MnBi2Te4 (#166)
functional: SCAN
maximum spin magnetic moment on a single atom: 4.333 μ_B
experimental value: ordered moment = 4.04 μB (for Mn, 10 K, neutron powder diffraction)

Sc12Ga4CN15 (#160)
functional: DFT (PBEsol)
remark: doubtful: the moment doesn't fit the electron count, so bands are partly filled on this k-mesh
maximum spin magnetic moment on a single atom: 0.132 μ_B

MnSbSe2I (#12)
functional: DFT-LDA
maximum spin magnetic moment on a single atom: 4.696 μ_B

CaMnO3 (Pnma), (100) surface, 10.7 Å film
functional: DFT-LDA
remark: not the ground state
maximum spin magnetic moment on a single atom: 2.892 μ_B